{"compound": "MnOF2", "space_group": "P21/c", "method": "r2SCAN+U", "average volume per atom [A^3/atom]": 13.2}
{"compound": "rhombohedral Hf3S8Ti", "space_group": "R-3m, No. 166", "method": "r2SCAN+rVV10", "average volume per atom [A^3/atom]": 22.2}
{"compound": "hexagonal Al2Au3Mg3", "space_group": "P63/mcm, No. 193", "method": "DFT-r2SCAN", "average volume per atom [A^3/atom]": 17.8}
{"compound": "Cu6Ag", "space_group": "I4/mmm", "method": "DFT-r2SCAN", "average volume per atom [A^3/atom]": 12.3}
{"compound": "orthorhombic NbPt4", "space_group": "Imma, No. 74", "method": "DFT-r2SCAN", "average volume per atom [A^3/atom]": 15.9}
{"compound": "C6H6IN", "space_group": "P32", "method": "r2SCAN+rVV10", "average volume per atom [A^3/atom]": 11.4, "expt.": "volume = 11.92 Å³/atom (100 K, diffraction)"}
{"compound": "monoclinic Li4O8Pd3Pt", "space_group": "C2/m, No. 12", "method": "DFT-r2SCAN", "average volume per atom [A^3/atom]": 10.3}
{"compound": "rhombohedral As2Cu2Li2Sr", "space_group": "R-3m, No. 166", "method": "DFT-r2SCAN", "average volume per atom [A^3/atom]": 17.8}
{"compound": "cubic CrH6K2Na", "space_group": "Fm-3m, No. 225", "method": "DFT-r2SCAN", "average volume per atom [A^3/atom]": 13.3}
{"compound": "tetragonal Au4MgSr2Zn3", "space_group": "P-4m2, No. 115", "method": "DFT-r2SCAN", "average volume per atom [A^3/atom]": 21.8}
{"compound": "trigonal Br6CaPuRb", "space_group": "P-31c, No. 163", "method": "r2SCAN+U", "average volume per atom [A^3/atom]": 40.2}
{"compound": "orthorhombic S3SnTa", "space_group": "Pnma, No. 62", "method": "r2SCAN+rVV10", "average volume per atom [A^3/atom]": 21.6}